{"compound": "C14H30Cl2N4O8", "space_group": "P1", "system": "at 1 GPa", "method": "DFT-LDA", "theoretical direct gap Eg,dir [eV]": 4.332}
{"compound": "PtHgF6 (platinum mercury fluoride)", "space_group": "R-3", "system": "on the lattice of NiHgF6", "method": "r2SCAN meta-GGA", "bulk modulus K [GPa]": 84}
{"compound": "MnFeAu4Pd3", "space_group": "P1", "method": "r2SCAN meta-GGA", "unit-cell parameter a [angstrom]": 3.973, "b lattice parameter [angstrom]": 4.904, "cell length c [angstrom]": 8.413, "calculated density [g cm⁻³]": 14.21, "nearest-neighbor distance averaged over all atoms [angstrom]": 2.757}
{"compound": "In4HgTe3 (indium mercury telluride)", "space_group": "Fmmm", "method": "DFT-LDA", "electronic density of states near the Fermi level (within about 0.4 eV) [states/eV per atom]": 0.543}
{"compound": "C23H25NO4", "space_group": "P-1", "system": "at 1 GPa", "method": "DFT-LDA", "theoretical direct gap Eg,dir [eV]": 1.853}
{"compound": "BaZrF6", "space_group": "Fm-3m", "system": "-2.25% biaxial strain in the (110) plane, other dimensions held", "method": "HSE06 hybrid DFT", "theoretical direct gap Eg,dir [eV]": 9.269, "50th-percentile optical transition energy [eV]": 14.92, "strain-induced change in total energy [meV atom⁻¹]": 9.556, "mean in-plane normal stress in the tension-positive convention [GPa]": -2.521}
{"compound": "Hf-Cd-Al compound Hf5Cd4Al", "space_group": "P4/mmm", "system": "+0.5% biaxial strain in the (001) plane", "method": "r2SCAN meta-GGA", "volume [Å³/atom]": 20.4}
{"compound": "Ru-Ni compound Ru7Ni", "space_group": "Pmmm", "method": "DFT (PBEsol)", "E_form [eV per atom]": 0.13}
{"compound": "rutile SnO2", "space_group": "P42/mnm", "system": "+2.25% shear strain between [110] and [001]", "method": "rigid-ion Morse (force field)", "strain-induced change in total energy [meV atom⁻¹]": 2.372, "shear stress τ [GPa]": 2.822}
{"compound": "Cu2 S4 Si1 Sr1", "space_group": "P-42c", "system": "at 6 GPa", "method": "HSE06 hybrid DFT", "theoretical direct gap Eg,dir [eV]": 2.128, "experiment": "Cu2 S4 Si1 Sr1 (P31) at ambient pressure: smallest direct gap = 3.4 eV (powder, diffuse reflectance)"}
{"compound": "Nd2FeCoO6 (neodymium iron cobalt oxide)", "space_group": "P4/mmm", "system": "at 5 GPa", "method": "DFT (PBEsol)", "maximum atom-resolved spin moment [μ_B]": 2.932}
{"compound": "Ir-Ni-Ga compound Ir3NiGa2", "space_group": "P-3m1", "method": "PBEsol+DMFT", "theoretical energy band gap [eV]": 0.00}